compound & symmetry & case & observed & method & remark & result \\
\hline
zinc-blende magnesium selenide & F4̄3m & at 1.5 GPa & - & PBEsol & - & modulus of rigidity (Hill average) 14.17 GPa; modulus of elasticity (Hill average) 39.10 GPa; elastic modulus C11 64.16 GPa; elastic modulus C12 49.21 GPa; elastic modulus C44 21.71 GPa \\
ScAlO₃ (scandium aluminate) & R3c & - & ScAlO3 (perovskite, Pnma): shear modulus = 140 GPa (isotropic aggregate value) & PET-OMAD-S (machine-learned potential) & - & modulus of rigidity (Hill average) 99.55 GPa; modulus of elasticity (Hill average) 253.2 GPa; elastic modulus C11 371.5 GPa; elastic modulus C12 173.4 GPa; elastic modulus C13 100.5 GPa; elastic modulus C33 240.1 GPa \\
SnGa₂I₆ & R3 & - & - & SevenNet-0+D3(BJ) (machine-learned potential) & - & modulus of rigidity (Hill average) 5.65 GPa; modulus of elasticity (Hill average) 14.99 GPa; elastic modulus C11 25.90 GPa; elastic modulus C12 10.90 GPa; elastic modulus C13 9.47 GPa; elastic modulus C33 19.82 GPa \\
GaPtNb & F4̄3m & - & - & PET-OMat-S (machine-learned potential) & - & modulus of rigidity (Hill average) 57.66 GPa; modulus of elasticity (Hill average) 154.0 GPa; elastic modulus C11 208.5 GPa; elastic modulus C12 129.3 GPa; elastic modulus C44 74.19 GPa; Voigt-Reuss-Hill Poisson ratio ν_VRH 0.335 \\
Ga₃In₃Se₂STe₃ & P1 & - & - & rVV10 & - & modulus of rigidity (Hill average) 13.18 GPa; modulus of elasticity (Hill average) 33.23 GPa; maximum phonon frequency at Γ (simulation cell) 270.1 cm^-1; ΔE_mix vs. Cm InGaSeTe and Cm InGaSTe -0.079 meV per atom; Voigt-Reuss-Hill Poisson ratio ν_VRH 0.260 \\
SnAl₂Ag₃Sr₆ & C2 & - & - & MACE-MPA-0 (machine-learned potential) & - & modulus of rigidity (Hill average) 11.37 GPa; modulus of elasticity (Hill average) 29.51 GPa; maximum phonon frequency at Γ (simulation cell) 213.6 cm^-1; ΔE_mix vs. Amm2 Sr₂AgAl and Amm2 Sr₂AgSn 0.223 meV per atom; Voigt-Reuss-Hill Poisson ratio ν_VRH 0.298; longitudinal acoustic velocity (polycrystalline average) 3.061 km/s \\
ZnHgCd₂STe₃ & Amm2 & - & - & PET-OMat-S (machine-learned potential) & - & modulus of rigidity (Hill average) 14.51 GPa; modulus of elasticity (Hill average) 38.60 GPa; maximum phonon frequency at Γ (simulation cell) 222.8 cm^-1; ΔE_mix vs. Amm2 Cd₃ZnSTe₃ and Amm2 Hg₃ZnSTe₃ -4.688 meV per atom; Voigt-Reuss-Hill Poisson ratio ν_VRH 0.331; longitudinal acoustic velocity (polycrystalline average) 3.129 km/s \\
delafossite silver aluminum oxide & R3̄m & - & - & r²SCAN & - & modulus of rigidity (Hill average) 64.54 GPa; modulus of elasticity (Hill average) 172.5 GPa; elastic modulus C11 321.8 GPa; elastic modulus C12 90.86 GPa; elastic modulus C13 67.18 GPa; elastic modulus C33 510.5 GPa \\
CsNaOsO4 & I-4 & - & - & MACE-MPA-0 (machine-learned potential) & - & modulus of rigidity (Hill average) 4.66 GPa; modulus of elasticity (Hill average) 12.78 GPa; elastic modulus C11 32.70 GPa; elastic modulus C12 9.45 GPa; elastic modulus C13 11.38 GPa; elastic modulus C33 21.94 GPa \\
Ag2In2GeO6 & C2/m & - & - & B3LYP & - & modulus of rigidity (Hill average) 33.19 GPa; modulus of elasticity (Hill average) 89.26 GPa; Voigt-Reuss-Hill Poisson ratio ν_VRH 0.345; longitudinal acoustic velocity (polycrystalline average) 4.799 km/s; S-wave velocity of the polycrystalline material 2.336 km/s; Debye characteristic temperature from elastic data 315.1 K \\
CuGeBiTe & R3m & - & - & SevenNet-0 (machine-learned potential) & - & modulus of rigidity (Hill average) 8.15 GPa; modulus of elasticity (Hill average) 23.10 GPa; elastic modulus C11 60.70 GPa; elastic modulus C12 42.27 GPa; elastic modulus C13 35.72 GPa; elastic modulus C33 66.06 GPa \\
CaSr₅O₆ & C2/m & - & - & MACE-MPA-0 (machine-learned potential) & - & modulus of rigidity (Hill average) 58.32 GPa; modulus of elasticity (Hill average) 143.3 GPa; Voigt-Reuss-Hill Poisson ratio ν_VRH 0.228; longitudinal acoustic velocity (polycrystalline average) 5.951 km/s; S-wave velocity of the polycrystalline material 3.531 km/s; Debye characteristic temperature from elastic data 452.9 K \\
C40 chromium disilicide & - & - & shear modulus = 147 GPa, Young's modulus = 354.6 GPa (single crystal), C11 = 372.2 GPa (single crystal), C12 = 45.3 GPa (single crystal), C13 = 82.6 GPa (single crystal) & PBEsol & - & modulus of rigidity (Hill average) 167.2 GPa; modulus of elasticity (Hill average) 396.9 GPa; elastic modulus C11 434.6 GPa; elastic modulus C12 73.65 GPa; elastic modulus C13 111.9 GPa \\
SnSi6C & P3m1 & - & - & PET-MAD-S 1.6 (machine-learned potential) & - & modulus of rigidity (Hill average) 47.20 GPa; modulus of elasticity (Hill average) 120.2 GPa; elastic modulus C11 134.0 GPa; elastic modulus C12 55.75 GPa; elastic modulus C13 51.23 GPa; elastic modulus C33 228.2 GPa \\
SrCaO2 & I41/amd & - & - & PET-OMat-S+D3(BJ) (machine-learned potential) & - & modulus of rigidity (Hill average) 65.50 GPa; modulus of elasticity (Hill average) 161.1 GPa; E − E(R3̄m) 7.04 meV per atom; Voigt-Reuss-Hill Poisson ratio ν_VRH 0.230; longitudinal acoustic velocity (polycrystalline average) 6.609 km/s; S-wave velocity of the polycrystalline material 3.914 km/s \\
Sn₂InFe₃ & P6/mmm & - & - & HSE06 & not the ground state; doubtful & modulus of rigidity (Hill average) 46.77 GPa; modulus of elasticity (Hill average) 115.5 GPa; elastic modulus C11 155.0 GPa; elastic modulus C12 49.62 GPa; elastic modulus C13 20.01 GPa; elastic modulus C33 165.4 GPa \\